EuGd3S4 (space group R-3m), temperature: 300 | Boltzmann equation in r²SCAN (remark: without scattering by electrons or spins; metallic, and in good metals electrons carry most of the heat; the lattice part leaves out scattering by electrons, so may be too high) | isotropic average of the lattice thermal conductivity at 300 K at the r2SCAN level 60.34 W/(m·K) | minimum over directions of the lattice thermal conductivity κ_l at 300 K from r2SCAN Boltzmann transport 59.41 W/(m·K) | max-to-min anisotropy ratio of the phonon thermal conductivity at 300 K from r²SCAN BTE calculations 1.02
Nd3InS6(010) slab (space group Pnnm, no. 58) | r²SCAN+rVV10 | specific surface energy 1.1 J/m²
SrCdSi2P4 (space group I-4), (101) surface | r2SCAN meta-GGA (remark: perhaps lowered by a distortion) | specific surface energy 0.6 J/m²
Ti6Ni7 (space group R-3m, no. 166) | r2SCAN meta-GGA | net spin moment 0.0 μB per atom
Ca10Bi4O3 (space group I4/mmm, no. 139) | derived from Eliashberg theory (on r²SCAN's linear response, with PBEsol's spin-orbit correction) | thermodynamic critical field H_c at 0 K 0 mT
CaTeO4 (space group Pbcn) | r²SCANh | ε(0) 9
AgMg2AlTe4 (space group I-42m, no. 121) | r²SCAN's bands fitted to HSE06's (with spin-orbit coupling) | bandgap of the input band structure (HSE06 with SOC) 2.47 eV
CsCuCdS2 (space group Cmme) | HSE06 hybrid DFT | computed VBM–CBM gap 3.1 eV
MgZn3Se4 (space group P-43m) | r²SCAN+rVV10 | compression modulus 63 GPa
pyrochlore Hg2Ni2OF6 | r2SCAN meta-GGA | mean atomic volume 13 Å³/atom; vs experiment: volume 12.51 Å³/atom (diffraction)
Sr2Ga(001) slab (space group Pnma, no. 62) | GGA-PBEsol | specific surface energy 0.6 J/m²
Mn4C (space group Pm-3m, no. 221) | r2SCAN meta-GGA | ρ_calc 6.02 g cm⁻³ | ΔE vs. competing phases -29 meV/atom | cohesive energy (E_coh) 4.18 eV per atom | DOS at the Fermi level 0.42 per eV per atom
CsCl-type MgRh (space group Pm-3m) | GGA-PBEsol | rigidity modulus 65 GPa | Young's modulus E 168 GPa
Y3S4 (space group C2/m, no. 12) | r²SCAN+rVV10 | ρ_calc 3.97 g cm⁻³ | ΔE vs. competing phases 45 meV/atom | cohesive energy (E_coh) 5.99 eV per atom | DOS at the Fermi level 0.17 per eV per atom
Ca2NiTeO6 (space group P2_1/c, no. 14), temperature: 300 | Boltzmann equation in PBEsol | phonon ⟨Γ/ω⟩ at 300 K (PBEsol, BTE) 2.29 % | fraction of lattice thermal conductivity due to wave-like tunneling at 300 K from the Boltzmann transport equation with PBEsol 10.50 %
BaW4O12 (space group Im-3m, no. 229) | r2SCAN meta-GGA | compression modulus 242 GPa